DFT results

At the GGA-PBEsol level, lithium aluminum disulfide (LiAlS$_{2}$) [P$\bar{4}$m2, no. 115] shows an isotropically averaged refractive index n(λ → ∞) of 2.098 and a birefringence n$_{∥}$ − n$_{⊥}$ relative to the optic axis of -0.089.
According to SevenNet-l3i5 (machine-learned potential), Zr$_{2}$GeN [P6$_{3}$/mmc, no. 194] has a lowest optical-branch frequency at the BZ center (negative for an imaginary mode) of 67.81 cm-1.
At the HSE12s level, VCrNbC$_{3}$ [C2, no. 5] shows a calculated energy band gap of 0.00 eV.
According to SevenNet-l3i5 (machine-learned potential), Al$_{4}$NiZn$_{3}$ [P4/mmm, no. 123] has a mean atomic volume of 15.0 A^3/atom.
At the MACE-MPA-0 (machine-learned potential) level, spinel cadmium indate (under biaxial strain of -2.4% in the (111) plane) (remark: without LO-TO splitting) shows a maximum zone-center phonon frequency (no LO-TO splitting) of 594 cm-1.
At the r2SCAN meta-GGA level, yttrium niobate (YNbO$_{4}$) [P2/c, no. 13] shows an electron band mass of 1.99 mₑ.
At the MACE-MPA-0 (machine-learned potential) level, Sc$_{2}$Au$_{3}$In$_{2}$ [R$\bar{3}$m, no. 166] shows a polycrystalline shear modulus in the Voigt-Reuss-Hill approximation of 16.88 GPa, a Young's modulus (Voigt–Reuss–Hill average) of 46.91 GPa, a single-crystal elastic constant C11 of 111.1 GPa, a single-crystal elastic constant C12 of 66.20 GPa, a single-crystal elastic constant C13 of 51.10 GPa and a single-crystal elastic constant C33 of 86.55 GPa.
According to SCAN+rVV10, Cs2MgI2Cl2 [I4/mmm] (-2.25% uniaxial strain along [100], other dimensions held) has a strain energy of 2.367 meV/atom and a uniaxial stress (tension positive) of -0.859 GPa.
At the HSE06 hybrid DFT level, Ba$_{3}$AsCl$_{3}$ [Pm$\bar{3}$m, no. 221] (using the Sr$_{3}$AsCl$_{3}$ cell parameters) shows a calculated energy band gap of 1.07 eV.
At the HSE12s level, ordered Hg$_{0.2}$Mg$_{0.8}$S$_{0.2}$Se$_{0.8}$ [R3m, no. 160] shows a calculated direct gap E$_{g}$,dir of 1.785 eV and a hole conductivity effective mass (directional harmonic mean) of 0.389 mₑ.
According to r2SCAN meta-GGA, Bi$_{2}$Pt [Fm$\bar{3}$m, no. 225] has a mean atomic volume of 26.4 A^3/atom. When Bi2Pt (Pa-3) is measured, the volume is 25.08 Å³/atom (diffraction).
At the GGA-PBEsol level, MnFe$_{2}$Rh [I4/mmm, no. 139] (remark: doubtful) shows a lowest optical-branch frequency at the BZ center (negative for an imaginary mode) of 178.8 cm-1.
At the DFT-LDA level, aluminum monotelluride (AlTe) [C2/m, no. 12] shows a mean atomic volume of 30.0 A^3/atom.
At the DFT-LDA level, lanthanum aluminum germanide (LaAlGe) [P$\bar{6}$m2, no. 187] shows a mean atomic volume of 22.3 A^3/atom. In the lab, LaAlGe (I41md) shows a volume of 23.23 Å³/atom (diffraction).
At the BEEF-vdW level, Hf$_{4}$Sn$_{2}$Bi$_{5}$Sb [Fmm2, no. 42] shows a mean atomic volume of 26.3 A^3/atom.
According to PET-OMat-S (machine-learned potential), MgScPt [I4mm, no. 107] has a formation energy from the elements of -0.78 eV atom⁻¹.
According to DFT-LDA, chalcopyrite copper indium diselenide has a mean atomic volume of 23.6 A^3/atom. As measured, it has a volume of 24.26 Å³/atom (diffraction).
According to HSE06 hybrid DFT, ScGaAl$_{3}$As$_{5}$ [Imm2, no. 44] has a calculated energy band gap of 1.86 eV.
According to GGA-PBEsol, Ca2SnSeS2 [C2] has a formation energy from the elements of -1.57 eV atom⁻¹.
At the r2SCAN meta-GGA level, CN<sub>3</sub>Ta<sub>3</sub>W [Pm] shows a density of states N(E) averaged over approximately E$_{F}$ ± 0.2 eV of 0.049 states/eV per atom.
At the HSE06 hybrid DFT level, Ir$_{2}$ZnAl [I4/mmm, no. 139] shows a mean atomic volume of 13.4 A^3/atom.
According to HSE06 hybrid DFT, ordered Mg$_{0.5}$Zn$_{0.5}$Te [I$\bar{4}$2d, no. 122] has a mean atomic volume of 31.3 A^3/atom.
According to r2SCAN-L, Sr4Te3 [R-3m] (at 1 GPa) has a mean atomic volume of 39.6 A^3/atom.
At the PBEsol+SOC level, LuMn$_{2}$O$_{6}$ [P$\bar{3}$1m, no. 162] shows a density of states N(E) averaged over approximately E$_{F}$ ± 0.2 eV of 0.484 states/eV per atom, a max. atomic spin moment m$_{s}$ of 2.379 μB and a highest atom-resolved orbital moment m$_{L}$ in absolute value of 0.024 μB.